- Sr2YTaO6 [P21/c]: HSE06 average volume per atom 14.0 Å3/atom [experimental value: volume 14.04 Å³/atom (293 K, diffraction)]